Calculated properties

formula	space group	case	theory	remark	result	observed
K2AgVS4	Fddd, #70	-	r2SCAN+rVV10	-	theoretical minimum direct band gap 1.61 eV	-
wadeite-type potassium tetrasilicate	-	-	revPBE+D3	-	average volume per atom 12 Å^3/atom	volume 12.00 Å³/atom (diffraction)
NaSc(SeO3)2	Pnma, #62	-	r2SCAN meta-GGA	-	binding energy per atom relative to free atoms 4.58 eV atom⁻¹	-
Tl2Hg3S4	C2/c, #15	-	BLYP	it relaxed far from the starting structure	average volume per atom 38 Å^3/atom	volume 25.07 Å³/atom (293 K, diffraction)
Zr5Ge3	P63/mcm, #193	-	BLYP	-	E_form -0.7 eV atom⁻¹	-
A15 Cr3Ir	-	-	PBE+D3	-	longitudinal wave velocity vl 5.76 km/s; shear wave velocity 3.12 km/s; Debye temperature (ΘD) 446 K	Debye temperature 449 K (calorimetric, specific heat)
AlBr3	P21/c	-	OFR2	-	E_form -1.1 eV atom⁻¹	formation enthalpy -527.2 kJ/mol (monoclinic, 298 K)
cubic cobalt(II) oxide	Fm-3m, #225	-	HSEsol	-	average volume per atom 9 Å^3/atom	volume 9.65 Å³/atom (diffraction)
zinc-blende CdTe	F-43m	-	r2SCAN+rVV10	-	aggregate shear modulus 13.6 GPa; isotropic Young's modulus 36.8 GPa; isotropic Poisson's ratio 0.355; elastic stiffness coefficient c11 53.1 GPa; elastic stiffness coefficient c12 37.1 GPa; elastic stiffness coefficient c13 37.1 GPa	shear modulus 14.2 GPa, Young's modulus 36.5 GPa (polycrystal, 298 K, hot-pressed), Poisson's ratio 0.4, C11 53.51 GPa (zincblende, 298 K), C12 36.5 GPa (cubic, single crystal, 300 K, ultrasonic or resonance frequency)
NaBaP3O9	P212121	on the r2SCAN structure	r2SCAN0	-	theoretical minimum direct band gap 8.62 eV	-
B1 strontium telluride	-	-	r2SCAN+D4	-	aggregate shear modulus 23.1 GPa; isotropic Young's modulus 57.0 GPa; isotropic Poisson's ratio 0.236; elastic stiffness coefficient c11 86.2 GPa; elastic stiffness coefficient c12 10.9 GPa; elastic stiffness coefficient c13 10.9 GPa	-
Pb2O3	P21/c	on the r2SCAN structure	HSE06 hybrid DFT	-	theoretical VBM–CBM gap 2.0 eV	-
rutile-type ruthenium dioxide	-	-	MS2	the same as without the splitting, since it is a metal in MS2	NAC-corrected ω_max at Γ 713 cm⁻¹	-
rubidium tetrachloroaurate	C2/c, #15	-	HSEsol	-	lattice parameter along the a axis 12.367 angstrom; lattice constant b 5.861 angstrom; c 9.918 angstrom; β 101.39 °	b = 5.902 Å (crystal structure determination, on the paper's own axes)
zinc-blende InP	F-43m	-	PBE0	-	Debye temperature (ΘD) 311 K	Debye temperature 321 K (zincblende, 300 K)
B1 lead selenide	-	-	optB88-vdW	-	E_form -0.6 eV atom⁻¹	formation enthalpy -102.9 kJ/mol (298 K)
Cd4As2I3	Pa-3, #205	-	BLYP	-	average volume per atom 36 Å^3/atom	volume 30.46 Å³/atom (diffraction)
antifluorite sodium telluride	-	-	rev-vdW-DF2	-	average volume per atom 32 Å^3/atom	volume 32.60 Å³/atom (diffraction)
tungsten hexachloride	R-3, #148	-	MACE-MPA-0 (a learned potential that was trained on PBE), at its own relaxed structure and not DFT's	-	E_form -0.9 eV atom⁻¹	formation enthalpy -593.7 kJ/mol, or -0.879 eV/atom (298.15 K)
matlockite-type barium fluorochloride	P4/nmm, #129	-	PBE0	-	lattice parameter along the a axis 4.412 angstrom; c 7.266 angstrom	a = 4.416, c = 7.248 Å (diffraction)
nickel tantalate	P42/mnm, #136	-	revTPSS	-	average volume per atom 11 Å^3/atom	volume 11.33 Å³/atom (diffraction)
praseodymium calcium oxyborate	Cm, #8	-	HSEsol	-	average volume per atom 13 Å^3/atom	volume 13.05 Å³/atom (296 K, diffraction)
thenardite (Na2SO4)	Fddd	-	r2SCAN+D3	of the electrons alone, at long wavelengths	optical index n 1.49; birefringence 0.0147	refractive index 1.477 (thenardite, at 589 nm), size of the birefringence 0.013 (thenardite)
B19 TiPd	Pmma, #51	-	optB86b-vdW	-	net magnetization 0.0 μ_B/atom	-
IrSb3	Im-3	on the r2SCAN structure	HISS	-	theoretical minimum direct band gap 0.98 eV	-
chromium(II) fluoride	P21/c, #14	-	optB86b-vdW	-	spin moment per Cr atom 3.06 μ_B	ordered moment 3.6 μB (monoclinic distorted rutile, for Cr, neutron powder diffraction)
LaRu4P12	Im-3	-	r2SCAN meta-GGA	-	average volume per atom 16 Å^3/atom	-
bcc iron	-	-	PBE0	-	spin moment per Fe atom 3.10 μ_B	ordered moment 2.2 μB (for Fe, neutron scattering)
hexagonal chromium disilicide	-	-	MACE-MPA-0 (a learned potential that was trained on PBE), at its own relaxed structure and not DFT's	-	average volume per atom 12 Å^3/atom	volume 12.02 Å³/atom (diffraction)
silver niobate	Pbcm, #57	-	vdW-DF3-opt2	-	E_form -2.0 eV atom⁻¹	-
AlSb	F-43m	-	revPBE	-	bulk modulus B 47 GPa	bulk modulus 58.1 GPa
europium	Im-3m, #229	-	r2SCANh	-	aggregate shear modulus 11.1 GPa; isotropic Young's modulus 26.4 GPa; isotropic Poisson's ratio 0.188	Eu (bcc, Im-3m): shear modulus 7.9 GPa (300 K), Young's modulus 18.2 GPa, Poisson's ratio 0.167